DFT-r2SCAN run on La2Ni4InSi3 (P-4m2), -1.5% uniaxial strain along [100] finished: c lattice constant = 9.919 angstrom, D_calc = 6.957 g/cm^3, average nearest-neighbor distance ⟨dNN⟩ = 2.542 angstrom, shortest bond length from La to its first coordination sphere = 3.124 angstrom, distance from lanthanum to the furthest atom in its first coordination sphere = 3.526 angstrom, average strain perpendicular to the loading direction = 0.478 %
DFT-PBEsol run on In3Al2N4As (Imm2), +1.6% biaxial strain in the (001) plane finished: volume per atom = 15.5 A^3/atom
r2SCAN+D3(BJ) run on CSe2 (Pbcn), at 2 GPa finished: volume per atom = 24.8 A^3/atom
DFT-r2SCAN run on Sn2Y (Cmcm, no. 63), +1.2% biaxial strain in the (001) plane finished: distance from yttrium to the furthest atom in its first coordination sphere = 3.509 angstrom, strain perpendicular to the (001) plane = -0.839 %
N12 run on Ba5Ga5Si (P-6m2, no. 187) finished: E_f = -0.37 eV per atom
DFT-r2SCAN run on AgH4Rb3 (Imm2, no. 44) (remark: doubtful) finished: direction-averaged hole mass mh (harmonic mean) = 1.258 m_0
DFT-r2SCAN run on Ti3Ir2NiIn2Si (Amm2) finished: D_calc = 9.971 g/cm^3, average nearest-neighbor distance ⟨dNN⟩ = 2.531 angstrom, lattice parameter along the a axis = 3.034 angstrom, cell length b = 12.51 angstrom, c lattice constant = 7.412 angstrom, ⟨dNN⟩ (In site, 12-fold coordination) = 2.908 angstrom
DFT-HSE06 run on Cd3Se2Sn2Te3 (C2/m, no. 12), -1.5% biaxial strain in the (001) plane finished: calculated VBM–CBM gap = 0.00 eV
WC run on MgSeTe2Zn2 (Immm, no. 71) finished: density of states within about 0.2 eV of the Fermi energy = 0.243 states/eV per atom
DFT-PBEsol run on K2PtC6N6 (P-31m) finished: volume per atom = 21.2 A^3/atom; vs expt.: volume = 21.02 Å³/atom (296 K, diffraction)
DFT-PBEsol run on GeNaP (R3m, no. 160) finished: Debye temperature (elastic) = 344.7 K
DFT-PBEsol run on Ge7Si2Sn3 (Cm, no. 8) finished: E_f = 0.08 eV per atom
DFT-r2SCAN run on BaCoH6Na (F-43m, no. 216), +3.38% shear strain between [110] and [001] finished: energy relative to the unstrained structure = 0.512 meV/atom, shearing stress (τ) = 0.466 GPa
DFT-HSE06 run on Ba6SSe3Te2 (C2/m, no. 12) finished: volume per atom = 38.2 A^3/atom
DFT-PBEsol run on AlCu2W (P4/mmm, no. 123) (remark: without LO-TO splitting) finished: top zone-centre optical mode = 307 cm⁻¹
WC run on InPd (Pm-3m, no. 221), +1.5% biaxial strain in the (111) plane finished: density of states within about 0.2 eV of the Fermi energy = 0.378 states/eV per atom, mean Fermi velocity ⟨vF⟩ = 9.394 10⁵ m/s